First-principles data

According to r²SCAN+D4, trigonal Zr2Te3 in P3m1, #156 has a V/N of 27.9 A^3/atom.
At the r²SCAN+rVV10 level, monoclinic Rb2TeSeS in Cm, #8 shows a V/N of 32.5 A^3/atom.
At the r²SCAN+rVV10 level, tetragonal Cd3ZnTe4 in I-42m, #121 shows a V/N of 32.9 A^3/atom.
According to r2SCAN meta-GGA, La3YI2O12Cl2 in P2 has a V/N of 15.9 A^3/atom.
According to r2SCAN meta-GGA, NiPdZn2 in Pmmm has a V/N of 12.8 A^3/atom.
At the HSE06 hybrid DFT level, rhombohedral PbTiO3 (PTO) in R3m, #160 shows a V/N of 12.5 A^3/atom. Experimentally, PbTiO3 (P4mm) has a volume of 12.66 Å³/atom (90 K, diffraction).
At the r²SCAN+rVV10 level, monoclinic Zn2PF in P21, #4 shows a V/N of 15.8 A^3/atom.
At the r²SCAN+rVV10 level, orthorhombic BaMgH4 in Cmcm, #63 shows a V/N of 13.3 A^3/atom.
At the HSE06 hybrid DFT level, orthorhombic LiHCl2 in Pmn21, #31 shows a V/N of 19.8 A^3/atom.
According to r2SCAN meta-GGA, antifluorite magnesium plumbide has a V/N of 26.5 A^3/atom. Experimentally, it has a volume of 26.38 Å³/atom (293 K, diffraction).
At the r2SCAN meta-GGA level, γ-ZrH in P42/mmc shows a V/N of 13.1 A^3/atom. Experiment gives it a volume of 13.01 Å³/atom (diffraction).
According to r²SCAN+rVV10, rhombohedral RaBaNH in R-3m, #166 has a V/N of 24.6 A^3/atom.
According to r2SCAN meta-GGA, MnFeAs in P-62m has a V/N of 14.2 A^3/atom. Experimentally, it has a volume of 13.38 Å³/atom (diffraction).
According to r2SCAN meta-GGA, rhombohedral TlMo6S8 in R-3, #148 has a V/N of 19.6 A^3/atom.
According to r²SCAN+rVV10, Cs2PbHgBr6 in Fm-3m has a V/N of 37.2 A^3/atom.
According to HSE06 hybrid DFT, orthorhombic Ga2SbSeBr in Pmn21, #31 has a V/N of 31.7 A^3/atom.